Computed values

Task: estimate the B3LYP result for O substituting for N in Ba2NH in R3m (1 in 7).
Answer: calculated ε(lowest unoccupied) − ε(highest occupied) 0.000 eV

Task: estimate the DFT (LDA) result for an As_S center (site 1 of 3) in GaBa2LiS4 in P21/m, monoclinic (1/16 substitution) (remark: doubtful).
Answer: calculated widest gap in the density of states around EF 1.291 eV
In experiments on undoped GaBa2LiS4 (P21/m), the band gap is 3.54 eV (diffuse reflectance).